Within r²SCAN, lutetium sulfide (Lu₂S₃) (R3̄) is found to have a volume of 24.5 Å³ per atom.
AcLaTl2Se2S2 (P2/m) was studied in r²SCAN+SOC, where its volume equals 31.9 Å³ per atom.
GaCuV₂ (Pmmm) was studied in r²SCAN, where its formation enthalpy equals -0.13 eV atom⁻¹.
Within WC, Zn₃MgTe₄ (Pm) is found to have a calculated band gap Eg of 1.20 eV. In experiments on Zn3MgTe4 (alloy, F-43m), the band gap is 2.4 eV (UV-vis-NIR transmittance).